Task: estimate the PBE result for Ta3GeC (Pnma) (no spin).
Answer: calculated density 14.04 g/cm3, crystal binding energy relative to isolated atoms 7.63 eV per atom and D(E_F) 0.37 per eV per atom

Q: What does PBE give for SbO₂ (antimony dioxide) (#59)?
A: The average volume per atom is 17.0 Å³ per atom.
As measured, SbO2 (Pna21) has a volume of 12.81 Å³/atom (diffraction).

Task: estimate the HSE06 result for MgY₂S₄ (#36).
Answer: calculated E_g (direct) 2.70 eV, calculated density 3.64 g/cm3 and energy above the lowest-energy combination of other phases 26 meV/atom
As measured, it has a density of 3.63 g/cm³ (MnY2S4 type, X-ray).

Task: estimate the PBE result for LaMoBO6 (P21).
Answer: average volume per atom 13.2 Å³ per atom
In the lab, LaMoBO6 (P21/c) shows a volume of 12.84 Å³/atom (173 K, diffraction).

Q: What does PBE give for UPa₃N₆ (#156)?
A: The net magnetization is 0.28 Bohr magnetons per atom.

Task: estimate the r2SCAN result for U3ZrN4 (Pm-3m).
Answer: average volume per atom 13.9 Å³ per atom

Task: estimate the DD-r2SCANH with spin-orbit coupling result for BaSrZnWO6 (F-43m).
Answer: lowest direct band-to-band transition energy minus band gap in DD-r2SCANH 0.16 eV

Q: What does r2SCAN give for LiCN (Pnma)?
A: The ΔE_f is -0.33 eV per atom.
In experiments on LiCN (Pnma), the formation enthalpy is -121 kJ/mol, or -0.418 eV/atom.